Calculated properties

Crystal & Space group & System & Theory & Remark & Result & expt. \\
\hline
Bi$_4$NiPdCs$_4$ & C2/m & - & PET-OMat-S (machine-learned potential) & - & minimum optical phonon frequency ω$_{min}$ at the Γ point (imaginary modes negative) 21.20 1/cm & - \\
AlIn$_7$P$_2$As$_6$ & Pm & - & PBE+D3 & - & cell volume per atom 27 A^3/atom & - \\
TaNbS2Te2 & P-6m2 & +3% biaxial strain in the (0001) plane, other dimensions held & PBE+D3(BJ) & - & calculated band-gap energy 0.0 eV & - \\
SnSi$_6$C$_7$ & R3m & - & SevenNet-0+D3(BJ) (machine-learned potential) & - & cell volume per atom 11 A^3/atom & - \\
Cd$_4$Sn$_2$Se$_3$Te$_3$ & Cm & - & GGA-PBEsol & - & cell volume per atom 26 A^3/atom & - \\
Ca$_3$SiO & Imma & (001)-plane biaxial strain: -1% & GGA-PBE & - & cell volume per atom 21 A^3/atom & unstrained Ca3SiO (Pnma): volume = 20.98 Å³/atom (diffraction) \\
cupric oxide (CuO) & P4/nmm & - & rev-vdW-DF2 & doubtful & structural energy difference relative to the I4/mmm form 51.71 meV/atom & - \\
La3Hg & I4/mmm & - & LDA & - & calculated band-gap energy 0.0 eV & - \\
GeSnO$_3$ & Amm2 & - & GGA-PBEsol & - & hole eff. mass (directional harmonic avg.) 1.597 m_e & - \\
Al$_2$Mg$_3$N$_4$ & C2/c & [001] axis strained uniaxially by -1.5% & PBE0 & - & calculated minimum direct band gap 4.676 eV & - \\
body-centered cubic magnesium & - & - & TPSS & doubtful & average Fermi velocity 10.92 10⁵ m/s & - \\
CaPCl & I4mm & - & GGA-PBE & doubtful: it includes the strain energy of another functional's geometry & ΔE$_f$ -0.9 eV/atom & - \\
ZnCuO$_2$ & P3m1 & - & MACE-MPA-0 (machine-learned potential) & - & bulk modulus B 126 GPa & - \\
BiSb2Te3 & P3m1 & - & revPBE+D3(BJ) & doubtful: the gap is so narrow that the bands may be crossed or inverted & calculated minimum direct band gap 0.097 eV & - \\
SnCd$_5$S$_5$Se & P3m1 & under 0.5 GPa & r²SCAN & - & average electron effective mass 0.28 m_e & - \\
GaIn$_3$PAs$_3$ & Pmm2 & [100] axis strained uniaxially by +1.5% & GGA-PBEsol & - & maximum distance from Ga to its first-shell neighbors 2.502 Å; mean lateral strain ε$_{lat}$ -0.448 % & - \\
strontium (Sr) & C2/m & - & GGA-PBEsol & - & ρ$_{calc}$ 2.794 g cm⁻³; mean distance to the closest neighbouring atom 4.187 Å; lattice parameter a 7.251 Å; b lattice parameter 4.191 Å; c-axis lattice parameter 10.57 Å; β (conventional cell) 103.4 degrees & Sr (Fm-3m): density = 2.54 g/cm³ (given as specific gravity) \\
Ni3Pd & Cmmm & - & WC & - & magnetic moment per atom 0.5 μB per atom & Ni0.75Pd0.25 (alloy, Fm-3m): saturation moment per atom = 0.59 μB \\
Tl3VF8 & Cmcm & - & r²SCAN & - & magnetic moment per atom 0.0 μB per atom & - \\
niobium arsenide (NbAs) & P$\bar{6}$m2 & - & GGA-PBE & - & D(E) averaged from about 0.2 eV below to about 0.2 eV above E$_F$ 0.211 states/eV per atom; G$_{VRH}$ 98.06 GPa; VRH-averaged elastic modulus E 244.2 GPa; elastic stiffness c11 224.2 GPa; elastic stiffness c12 91.37 GPa; elastic stiffness c13 131.0 GPa & - \\
CdZn$_2$O$_3$ & Cmc2$_1$ & (001)-plane biaxial strain: +2% & GGA-PBE & - & energy difference ΔE with respect to the unstrained lattice 5.493 meV/atom; direction-averaged in-plane stress σ$_{ip}$ (positive for tension) 3.147 GPa & - \\
TiV2NbO8 & Cmmm & - & GGA-PBE & - & D(E) averaged from about 0.4 eV below to about 0.4 eV above E$_F$ 0.421 states/eV per atom; spin polarisation near the Fermi level 91.28 %; maximum atom-resolved spin moment 1.500 μB & - \\
scheelite-type hafnium germanate & - & - & LAK & - & calculated band-gap energy 5.0 eV & - \\
Hg$_4$Ni & Im$\bar{3}$m & - & LDA & - & cell volume per atom 21 A^3/atom & - \\